r2SCAN meta-GGA run on rhombohedral Mg₅S₄Se in R3m, rhombohedral finished: static dielectric constant ε_0 = 6.4
DFT (PBEsol) run on tetragonal Zn₂AuMg in P4/mmm, tetragonal finished: elastic Debye temperature θ_D = 227.5 K
SCAN+rVV10 run on rhombohedral Al₄C₃ finished: V/N = 11.4 A^3/atom; vs experiment: volume = 11.42 Å³/atom (diffraction)
DFT (PBEsol) run on monoclinic Mg₂Si₂P₃As in C2, monoclinic finished: V/N = 21.3 A^3/atom
r2SCAN meta-GGA run on HfZr2Cu in P4/mmm, on the lattice of HfZr2Ag finished: basal-plane resistivity due to electron-phonon scattering at 300 K = 40.52 micro-ohm cm, phonon-induced electrical resistivity in the c direction at 300 K = 53.38 micro-ohm cm, electron-phonon coupling constant λ = 0.287, electron mean free path at 300 K = 6.405 nm
DFT (PBEsol) run on hexagonal CuTi₃N in P6₃/mmc, hexagonal, at the lattice parameters of Ti₃AuN finished: D(E) averaged from about 0.2 eV below to about 0.2 eV above E_F = 0.864 states/eV per atom
PET-OMat-S+D3(BJ) (machine-learned potential) run on Rb2ZrCl4Br2 in I4/m (remark: without LO-TO splitting) finished: highest Γ-point phonon frequency = 301 cm^-1
DFT-LDA run on monoclinic AlCuSeS in Cc, monoclinic finished: V/N = 19.1 A^3/atom
DFT (PBEsol) run on tetragonal Hg₃SeTe₂ in I4̄m2, tetragonal, -2.25% uniaxial strain parallel to [100] (remark: without LO-TO splitting) finished: highest Γ-point phonon frequency = 151 cm^-1
HSE06 hybrid DFT run on rhombohedral In₂MgSiO₆ in R3̄, rhombohedral finished: calculated VBM–CBM gap = 3.84 eV
r2SCAN meta-GGA run on Mg2PtSi in P63/mmc finished: heat of formation = -0.66 eV per atom
optB88-vdW run on tetragonal Al₄Ti₂Sc in I4/mmm, tetragonal finished: V/N = 17.5 A^3/atom